First-principles data

| formula | space group | system | functional | remark | result | experimental value |
|---|---|---|---|---|---|---|
| La5Si2Sb | Fmmm | neutral La vacancy (V_La) (site 1 of 3), relative to the pure elements, supercell of 32 atoms | MACE-MPA-0 (machine-learned potential) | - | defect formation enthalpy ΔHf 0.74 eV | - |
| Pb3O4 | P42/mbc | - | DFT-LDA | - | theoretical largest Eg near the Fermi energy 1.130 eV; theoretical energy of the lowest unoccupied state relative to the highest occupied state 1.130 eV | band gap 2.1 eV (powder, optical) |
| Sc4TeSe3Cl4 | Fmm2 | - | HSE06+D3 | - | average distance from Te to its 4 nearest neighbors 2.856 Å | - |
| γ-manganese(II) selenide(10-10) | - | 10.8 Å thick film | hybrid DFT (HSE06) | not the ground state | surface energy 0.41 J/m2 | - |
| B6N5P | Pmm2 | neutral B vacancy (site 4 of 4), 48-atom cell | DFT (r2SCAN) | - | theoretical largest Eg near the Fermi energy 2.419 eV; theoretical energy of the lowest unoccupied state relative to the highest occupied state 0.000 eV | - |
| Mo4WSe10 | Cm | nanosheet, number of layers: 1 | r2SCAN+D3(BJ) | - | electron affinity χ 3.93 eV | - |
| tantalum(IV) sulfide | R-3m | Ru-on-Ta substitution (Ru_Ta), 12.5% Ru doping | TM | - | electronic density of states near the Fermi level (within about 0.4 eV) 0.357 states/eV per atom | - |
| Al5Ni4Ru | P4/m | neutral Al vacancy (V_Al) (14-fold site), supercell size: 30 atoms | DFT (PBEsol) | - | electronic density of states near the Fermi level (within about 0.4 eV) 0.482 states/eV per atom | - |
| AuCaAs(11-20) | P-6m2 | 19.5 Å thick film | DFT (r2SCAN) | - | work function Φ 3.87 eV | - |
| WTi6O12 | R-3 | - | DFT (PBEsol) | - | modulus of rigidity (Hill average) 53.71 GPa; modulus of elasticity (Hill average) 147.3 GPa; C11 268.2 GPa; C12 183.8 GPa; C13 128.7 GPa; C33 297.9 GPa | - |
| Al5Co6Fe | C2/m | Cd-on-Al substitution (Cd_Al) (site 3 of 3), sublattice concentration 1/15 | hybrid DFT (HSE06) | doubtful: it includes the strain energy of another functional's geometry | ΔE_sub 2.50 eV | - |
| Sn2In3Au3 | Pmm2 | - | DFT (r2SCAN) | - | electronic density of states near the Fermi level (within about 0.2 eV) 0.386 states/eV per atom | - |
| MgK2C2O6 | R-3m | Ag-on-Mg substitution (Ag_Mg), sublattice concentration 1/4 | DFT-LDA | doubtful: the moment doesn't fit the electron count, so bands are partly filled on this k-mesh | cell spin magnetic moment 0.777 μB; largest single-site spin moment (m_max) 0.250 μB | - |
| NiAs-type TiSe | P63/mmc | (11-20) surface, 5.0 Å film | hybrid DFT (HSE06) | doubtful: it includes the strain energy of another functional's geometry | surface energy 0.83 J/m2 | - |
| AlB2-type vanadium diboride | - | Cl-on-B substitution (Cl_B), sublattice concentration 1/16 | DFT (r2SCAN) | - | electronic density of states near the Fermi level (within about 0.4 eV) 0.431 states/eV per atom | - |
| Au6MgBa2Si | R-3m | - | vdW-DF3-opt1 | doubtful | electronic density of states near the Fermi level (within about 0.2 eV) 0.356 states/eV per atom | - |